Computed values

Crystal & Symmetry & Case & Method & Remark & Result & experimental value \\
\hline
ordered Ge$_{0.125}$Si$_{0.875}$ & No. 121 & - & r2SCAN & - & volume 20.4 Å³/atom & - \\
Sr$_4$Zr$_3$O$_{10}$ & No. 139 & ε_[100] = +2%, uniaxial & HSE06 & - & lattice constant c 29.07 Å; density 5.150 g/cm³; mean distance to the nearest neighbour 2.206 Å; shortest distance from Zr to its first shell of neighbours 2.056 Å; longest distance from Zr to its first shell of neighbours 2.110 Å; mean transverse strain -0.384 % & - \\
CoMn & No. 123 & constrained to the IrMn lattice & rMS-RPBEl & - & density of states within about 0.4 eV of the Fermi level 0.855 states/eV per atom; spin polarisation near the Fermi level -40.98 %; largest spin moment on one atom 3.730 μB & - \\
C$_{12}$H$_4$N$_2$Se$_2$ & No. 2 & - & PBEsol+D3(BJ) & - & theoretical band gap 0.41 eV & - \\
Sc$_5$FeTe$_4$ & No. 87 & P = 0.5 GPa & BEEF-vdW & - & volume 25.0 Å³/atom & - \\
CdHg$_3$MgTe$_5$ & No. 160 & P = 1.5 GPa & SevenNet-l3i5+D3(BJ) (machine-learned potential) & - & volume 33.5 Å³/atom & - \\
La2Al2Pb3Ge & P3m1 & -0.8% uniaxial strain along [11-20] & PBEsol & - & lattice constant a 4.852 Å; lattice constant c 10.85 Å; density 7.754 g/cm³; mean distance to the nearest neighbour 2.935 Å; shortest distance from Pb to its first shell of neighbours 2.802 Å; longest distance from Pb to its first shell of neighbours 2.868 Å & - \\
AuNi4Tb & F-43m & - & PBEsol & - & net magnetic moment 1.15 μB/atom & - \\
HfZrTi2N4 & R3m & at 6 GPa & r2SCAN & - & density of states within about 0.2 eV of the Fermi level 0.327 states/eV per atom & - \\
post-perovskite Ga$_2$O$_3$ & - & - & GFN1-xTB (tight binding) & - & volume 10.3 Å³/atom & Ga2O3 (C2/m): volume = 10.44 Å³/atom (273 K, diffraction) \\
AgSc$_2$CSn & No. 123 & - & r2SCAN & - & lattice constant a 4.511 Å; lattice constant c 4.440 Å; density 6.038 g/cm³; mean distance to the nearest neighbour 2.423 Å & - \\
Cr$_2$Ru$_3$Al & No. 123 & - & BEEF-vdW & - & net magnetic moment 0.52 μB/atom & - \\
Ni$_2$Au$_2$Sn$_3$ & No. 38 & - & LDA & - & formation energy -0.04 eV/atom & - \\
RbMgCrCl$_6$ & No. 149 & - & HLE16 & doubtful & mean electron effective mass 8.88 m_e & - \\
He & No. 225 & - & HSE06+D3 & doubtful: two programs disagree under rVV10 & volume 12.7 Å³/atom & - \\
UPTe & No. 129 & - & PBEsol & - & density 9.771 g/cm³; mean distance to the nearest neighbour 2.861 Å; lattice constant a 4.085 Å; lattice constant c 8.076 Å; mean distance from the Te site to its 5 nearest neighbours 3.152 Å & - \\
Mn$_2$NiMoO$_6$ & No. 146 & P = 6 GPa & r2SCAN & doubtful & volume 10.0 Å³/atom & - \\
CrNi2Ga & P4/mmm & - & HSE06 & doubtful: it includes the strain energy of another functional's geometry & formation energy -0.22 eV/atom & - \\
ZnAl$_2$SnO$_6$ & No. 146 & R3 atomic arrangement with 100% mixed pairs & r2SCAN & - & theoretical band gap 3.34 eV & - \\
face-centered cubic Ar & - & - & LDA & - & theoretical smallest direct gap 8.107 eV & band gap = 14.15 eV (fcc) \\
In4NP2As & I-42m & - & PBEsol & - & volume 23.1 Å³/atom & - \\
KScSiSe$_2$S$_2$ & No. 4 & constrained to the KYSiSe$_2$S$_2$ lattice & PBEsol & - & hole mass (harmonic mean over directions) 1.387 m_e & - \\
Rh4IrPtAl6 & P4/mmm & - & AM05 & doubtful: it includes the strain energy of another functional's geometry & formation energy -1.02 eV/atom & - \\
V$_2$AgO$_6$ & No. 2 & P = 2 GPa & r2SCAN & - & net magnetic moment 0.02 μB/atom & - \\